First-principles data

At the AM05 level, Zr3Ni4Ge2Si2 in Immm shows a density of states within about 0.4 eV of the Fermi energy of 0.416 states/eV per atom.
According to hybrid DFT (HSE06), a neutral missing Zn atom (v<sub>Zn</sub>) (site 1 of 2) in a sheet of Zn<sub>2</sub>In<sub>2</sub>S<sub>5</sub> (cell size N<sub>atoms</sub> = 36) (remark: doubtful: the moment doesn't fit the electron count, so bands are partly filled on this k-mesh) has a calculated largest eigenvalue gap in the neighborhood of the Fermi level of 0.388 eV, a calculated E<sub>LUMO</sub> − E<sub>HOMO</sub> of 0.000 eV, a total spin moment per cell of 1 Bohr magnetons and a maximum atom-resolved spin moment of 0.500 Bohr magnetons.
According to DFT (r2SCAN), tetragonal La<sub>4</sub>Y<sub>4</sub>Sc in I4/mmm, #139 has a density of states within about 0.2 eV of the Fermi energy of 1.653 states/eV per atom, a Hill shear modulus of 16.31 GPa, an isotropic Young's modulus in the Voigt–Reuss–Hill (VRH) scheme of 42.00 GPa, a C<sub>11</sub> of 60.30 GPa, a C<sub>12</sub> of 10.61 GPa and a C<sub>13</sub> of 26.96 GPa.
According to PBEsol+DMFT, an orthorhombic TiFeSi(010) slab in Pnma, #62 (5.8 Å thick film) has a largest screened d-shell local moment in the paramagnetic phase of 0.691 Bohr magnetons, a highest instantaneous on-site magnetic moment of the d electrons of 1.867 Bohr magnetons and a quasiparticle mass renormalisation of 1.556.
At the DFT (r2SCAN) level, monoclinic ordered W<sub>0.8</sub>Mo<sub>0.2</sub>Si<sub>2</sub> in C2/m, #12 shows a formation enthalpy of -0.3 eV per atom.
At the SCAN+rVV10 level, orthorhombic Mg<sub>2</sub>LaPt<sub>2</sub> in Fmmm, #69 shows a calculated bandgap of 0.0 eV.
At the DFT (r2SCAN) level, Ca2MnPd3As4 in P-4m2 shows a unit-cell parameter a of 4.252 Å and a lattice parameter c of 10.61 Å.
At the PET-OMat-S (machine-learned potential) level, the (110) surface of La2InGa in Fm-3m (8.1 Å film) shows a surface energy σ of 0.7 J/m2.
At the DFT (PBEsol) level, monoclinic ordered In<sub>0.625</sub>Al<sub>0.375</sub>As in Cm, #8 shows a calculated largest eigenvalue gap in the neighborhood of the Fermi level of 0.318 eV and a calculated E<sub>LUMO</sub> − E<sub>HOMO</sub> of 0.318 eV.
At the r2SCAN+rVV10 level, a monoclinic Hf<sub>2</sub>Ni<sub>3</sub>Cu<sub>4</sub>(001) slab in C2/m, #12 (18.1 Å thick film) shows a surface energy σ of 2.1 J/m2.
According to r2SCAN+D3(BJ)-ATM, triclinic TiSnSe<sub>4</sub> in P-1, #2 (remark: doubtful: the cell's symmetry or starting geometry may have kept it from a lower structure) has a density of states within about 0.4 eV of the Fermi energy of 0.285 states/eV per atom.
According to DFT (r2SCAN), Co4Si5 in P21/m has a density of states within about 0.4 eV of the Fermi energy of 0.315 states/eV per atom.
At the PBEsol+SOC level, a neutral Cl-on-Cu antisite in H4CuBO4Cl in P4/n (44-atom cell) (remark: doubtful) shows a total spin moment per cell of 3.995 Bohr magnetons.
According to DFT (r2SCAN), tetragonal LaYMg<sub>6</sub> in P4/mmm, #123 has a C<sub>33</sub> of 60.20 GPa, a C<sub>44</sub> of 40.98 GPa, a Poisson's ratio ν<sub>H</sub> in the Hill approximation of 0.211, a longitudinal wave velocity of the polycrystalline aggregate of 5.054 km/s, an aggregate shear-wave velocity V<sub>S</sub> of 3.058 km/s and a θ<sub>D</sub> from elastic constants of 342.2 K.
At the DFT (r2SCAN) level, O substituting for N (O<sub>N</sub>) in cubic V<sub>3</sub>Ga<sub>2</sub>N in P4<sub>1</sub>32, #213 (1 in every 4 substituted) shows a unit-cell parameter a of 6.563 Å, an average of the 6 shortest interatomic distances from the doping site of 2.085 Å and a relative variation of the volume per atom of 0.262 %.
According to SevenNet-l3i5 (machine-learned potential), monoclinic Ta<sub>2</sub>Nb<sub>2</sub>Cr<sub>6</sub>CoNi in P2/m, #10 has an excess enthalpy over a mechanical mixture of P2/m TaNbCr<sub>3</sub>Co and P2/m TaNbCr<sub>3</sub>Ni of 0.157 meV per atom.
At the hybrid DFT (HSE06) level, the (001) surface of MgScZn3 in Cmcm (6.5 Å film) shows a workfunction of 4.2 eV.
According to rev-vdW-DF2, triclinic NbSe<sub>2</sub>Cl<sub>2</sub> in P-1, #2 has a volume of 24 Å3/atom. In the lab, it shows a volume of 23.68 Å³/atom (diffraction).
According to r2SCAN+rVV10, the (110) surface of MoNi2Zn in P4/mmm (11.1 Å film) has a density of states within about 0.2 eV of the Fermi energy of 0.685 states/eV per atom.
At the PET-OMAD-S (machine-learned potential) level, a neutral Mg vacancy (next to 4 Ag, 8 Mg and 2 Zn) in Mg5Ag2Zn in Pbam (32-atom cell, from the pure elements) shows a formation energy E<sub>f</sub> of 0.6 eV.
At the MS-PBEl level, a neutral Ag self-interstitial (Ag<sub>i</sub>) in tetragonal SrAgIn<sub>2</sub>Sn in I4mm, #107 (cell size N<sub>atoms</sub> = 25) shows a density of states within about 0.4 eV of the Fermi energy of 0.272 states/eV per atom.
At the DFT (PBEsol) level, monoclinic LaGaSbBi in P2<sub>1</sub>, #4 shows a unit-cell parameter a of 4.372 Å, a cell length b of 4.453 Å and a lattice parameter c of 11.67 Å.
At the hybrid DFT (HSE06) level, delta-Al<sub>3</sub>Ni<sub>2</sub> in P-3m1, #164 shows a density of states within about 0.4 eV of the Fermi energy of 0.218 states/eV per atom.
At the DFT (r2SCAN) level, an orthorhombic NbRuAu(100) slab in Cmcm, #63 (6.1 Å thick film) shows a surface energy σ of 2.1 J/m2.
At the DFT (PBEsol) level, orthorhombic Y<sub>4</sub>Cd<sub>4</sub>Al<sub>3</sub>Ga in Imm2, #44 shows a volume of 22 Å3/atom.
At the r2SCAN+SOC level, trigonal Pd<sub>2</sub>SnSe<sub>3</sub> in P-3m1, #164 shows a calculated bandgap of 0.0 eV.
According to DFT (r2SCAN), monoclinic Co<sub>5</sub>IrCu<sub>2</sub>Al<sub>6</sub> in Pm, #6 (remark: doubtful) has a volume of 13 Å3/atom.
According to SevenNet-0 (machine-learned potential), tetragonal CdHg<sub>2</sub>ZnS<sub>4</sub> in I-42m, #121 has a C<sub>44</sub> of 24.29 GPa, a Poisson's ratio ν<sub>H</sub> in the Hill approximation of 0.361, a longitudinal wave velocity of the polycrystalline aggregate of 3.586 km/s, an aggregate shear-wave velocity V<sub>S</sub> of 1.673 km/s and a θ<sub>D</sub> from elastic constants of 191.7 K.
At the DFT (r2SCAN) level, neutral antisite Al on the Cu sublattice (Al<sub>Cu</sub>) (next to 4 Al, 6 Cu and 2 Ti) in monoclinic TiCu<sub>2</sub>Al in P2/m, #10 (cell size N<sub>atoms</sub> = 36) shows an average outward breathing displacement of the defect's nearest neighbours of 0.014 Å and a greatest distance moved by any host atom of 0.156 Å.
According to hybrid DFT (HSE06), hexagonal ZrFe<sub>3</sub>B<sub>2</sub> in P6/mmm, #191 (remark: doubtful: it includes the strain energy of another functional's geometry) has a formation enthalpy of -0.1 eV per atom.
According to DFT (PBEsol), monoclinic Mg<sub>7</sub>Zn<sub>2</sub>Al<sub>2</sub> in C2/m, #12 has a θ<sub>D</sub> from elastic constants of 337.0 K.
At the DFT (PBEsol) level, epsilon′-FeH shows a density of states within about 0.2 eV of the Fermi energy of 0.481 states/eV per atom, a spin polarization around the Fermi energy of -6.08 % and a maximum atom-resolved spin moment of 1.940 Bohr magnetons.